Computed values

According to GGA-PBEsol, Li₂AgPO₄ [I-42m, no. 121] (remark: doubtful) has a harmonic mean of the directional hole effective masses of 1.543 mₑ.

According to SevenNet-l3i5 (machine-learned potential), TiMo₃CN₃ [P3m1, no. 156] (remark: without LO-TO splitting) has a highest optical phonon frequency at Γ of 532 1/cm.

According to GGA-PBEsol, LaZrCo₂Si₂ [P-3m1, no. 164] ((0001) biaxial strain, ε = -3%) has a lowest q = 0 optical phonon frequency ν_opt (minus sign if imaginary) of 80.13 1/cm.

At the GGA-PBEsol level, BeCd2O3 [Imm2] shows a volume per atom of 12.2 Å3/atom.

According to PBEsol+SOC, Sr₂MnO₃ [Immm, no. 71] has a D(E) averaged from about 0.2 eV below to about 0.2 eV above E_F of 0.178 states/eV per atom, a largest on-site spin moment of 3.206 μB and a largest magnitude of the atomic orbital moment μ_L of 0.019 μB.

According to GGA-PBEsol, MgHgS2 [Cm] has a lowest q = 0 optical phonon frequency ν_opt (minus sign if imaginary) of 47.34 1/cm, a mean high-frequency relative permittivity of 7.343, a lattice thermal conductivity (κ_xx + κ_yy + κ_zz)/3 at 300 K of 1.975 W/m·K, a κ_l,avg (300 K, no isotope scattering) of 1.983 W/m·K and a direction-averaged n(0) of 2.710.

According to PET-OMat-S (machine-learned potential), K₃YI₆ [R-3, no. 148] has an elastic tensor component C44 of 8.61 GPa, a highest Γ-point phonon frequency of the simulation cell of 150.1 1/cm, a Poisson's ratio (Voigt–Reuss–Hill average) of 0.219, an isotropic aggregate V_P of 2.318 km/s, a polycrystalline shear wave velocity of 1.391 km/s and a θ_D^el of 124.6 K.

According to r²SCAN, Ga₅Al₃As₈ [R3m, no. 160] has a formation enthalpy of -0.52 eV/atom.

At the PET-OMat-S (machine-learned potential) level, ZnAu₂Al [P4/mmm, no. 123] (remark: doubtful: it relaxed to a cell whose proportions differ from the given one's by over 8%) shows a volume per atom of 16.3 Å3/atom.

At the GGA-PBEsol level, TiOs₂Ge [Fm-3m, no. 225] (remark: without LO-TO splitting) shows a highest optical phonon frequency at Γ of 254 1/cm.

At the HSE12s level, WMo₂VC₄ [Pmm2, no. 25] shows a D(E) averaged from about 0.2 eV below to about 0.2 eV above E_F of 0.363 states/eV per atom.

According to r²SCAN, magnetite (Fe₃O₄) [Fd-3m, no. 227] (at 15 GPa) has a lowest q = 0 optical phonon frequency ν_opt (minus sign if imaginary) of 130.3 1/cm.

According to r²SCAN, Ba₂Sb₃AsBi₂ [P1, no. 1] has a formation enthalpy of -0.61 eV/atom.

According to MS1, Ga3Al2AsSb4 [R3m] (-2.4% uniaxial strain along [0001], other dimensions held) (remark: doubtful: the gap is so narrow that the bands may be crossed or inverted) has a theoretical direct band gap of 0.065 eV.

At the TM level, Nb₂Ni₂SiGe [Imma, no. 74] shows a theoretical energy gap of 0.00 eV.

At the GGA-PBEsol level, PbGe₅ [P6₃mc, no. 186] shows a D(E) averaged from about 0.4 eV below to about 0.4 eV above E_F of 0.211 states/eV per atom, a G_H of 28.52 GPa, a polycrystalline Young's modulus (Hill) of 73.09 GPa, an elastic tensor component C11 of 92.91 GPa, an elastic tensor component C12 of 35.58 GPa and an elastic tensor component C13 of 33.96 GPa.

According to PET-OMAD-S (machine-learned potential), Hg₂Zn₅S₄Se₃ [R3m, no. 160] has a formation enthalpy of -0.56 eV/atom.

According to r²SCAN, RbLiCdSe₂ [I-4m2, no. 119] has a harmonic mean of the directional hole effective masses of 0.646 mₑ.

According to vdW-DF3-opt1, Sr₂PtH₄ [I4/mmm, no. 139] ((001) biaxial strain, ε = +2%) has a lowest q = 0 optical phonon frequency ν_opt (minus sign if imaginary) of 82.73 1/cm.

According to r2SCAN+rVV10, Ta₃W₂Ru [Cmm2, no. 35] has a D(E) averaged from about 0.2 eV below to about 0.2 eV above E_F of 0.753 states/eV per atom.

At the PET-MAD-S 1.6 (machine-learned potential) level, Pb₅SSe₄ [C2/m, no. 12] shows a volume per atom of 29.0 Å3/atom.

According to rev-vdW-DF2, BaSrI₂Br₂ [Pmn2₁, no. 31] has a harmonic mean of the directional hole effective masses of 0.862 mₑ.

At the r2SCAN+rVV10 level, Pb₂MnI₆ [P-31m, no. 162] shows a formation enthalpy of -1.03 eV/atom.

According to HISS, VNbC₂ [P-6m2, no. 187] has a volume per atom of 11.6 Å3/atom.

At the MACE-MPA-0 (machine-learned potential) level, BaSrBiSbO₆ [Cm, no. 8] shows a highest Γ-point phonon frequency of the simulation cell of 666.8 1/cm.

According to AK13, Mg₃ZnSe₄ [I-42m, no. 121] has a mean high-frequency relative permittivity of 4.042, a direction-averaged n(0) of 2.010 and a birefringence (n_e − n_o) of 0.001.

According to r²SCAN, YIn₂AlN₄ [Pm, no. 6] has an electron band mass of 0.16 mₑ.

According to r²SCAN, Zr₂InN [R-3m, no. 166] has a D(E) averaged from about 0.2 eV below to about 0.2 eV above E_F of 0.441 states/eV per atom and an average electron speed at the Fermi level of 3.943 10⁵ m/s.

At the SevenNet-0 (machine-learned potential) level, CdZn₃S₄ [Amm2, no. 38] shows a volume per atom of 21.6 Å3/atom.

According to LDA, Au2HgCl2Br2 [C2] has a harmonic mean of the directional hole effective masses of 1.503 mₑ.

At the HSE level, Cs₅F₄Cl [C2/m, no. 12] (+3.38% shear, axes [100] and [010]) shows a theoretical direct band gap of 6.532 eV.

According to HSE, LaNbO₄ [Cmc2₁, no. 36] has a theoretical direct band gap of 4.775 eV. Experimentally, LaNbO4 (monoclinic fergusonite, C2/c) has a band gap of 4.35 eV (powder, UV-vis diffuse reflectance).